| crystal | space group | case | functional | remark | highest Γ-point phonon frequency [cm⁻¹] | experiment |
|---|---|---|---|---|---|---|
| NiCo2Al3 | P4/mmm | - | HSE12s | without LO-TO splitting | 425 | - |
| In2GaAl2N5 | Imm2, No. 44 | - | DFT-PBEsol | without LO-TO splitting | 730 | - |
| B1 PbSe | - | biaxially strained by -2.4% in the (110) plane | vdW-DF2 | without LO-TO splitting | 47 | unstrained PbSe (NaCl type, Fm-3m): zone-centre TO phonon = 44 cm⁻¹ (77 K) |
| ScCoFeGe2 | I-4m2, No. 119 | biaxially strained by -2.25% in the (001) plane | DFT (r2SCAN) | without LO-TO splitting | 355 | - |
| TaNi | P4/mmm, No. 123 | - | WC | without LO-TO splitting | 242 | - |
| ScCo2Sn | Fm-3m | at 5 GPa | DFT-PBEsol | without LO-TO splitting | 279 | - |
| TaVRu2 | P4/mmm, No. 123 | - | DFT (r2SCAN) | without LO-TO splitting | 246 | - |
| Ga2AlTe3 | C2/m | -1.2% uniaxial strain along [010] | PET-OMat-S+D3(BJ) (machine-learned potential) | without LO-TO splitting | 373 | - |
| Mo2ZrN | Cmmm, No. 65 | - | MACE-MPA-0 (machine-learned potential) | without LO-TO splitting | 366 | - |
| InBrI2 | P-1 | - | HSE06+D3 | without LO-TO splitting | 225 | - |
| 2H-WSe2 | P63/mmc | - | r²SCAN+rVV10 | without LO-TO splitting | 310 | highest zone-centre phonon = 310 cm⁻¹ (resonant Raman scattering) |
| Al2SeSI2 | P-1, No. 2 | - | rVV10 | doubtful: it relaxed to a cell whose proportions differ from the given one's by over 8%; without LO-TO splitting | 427 | - |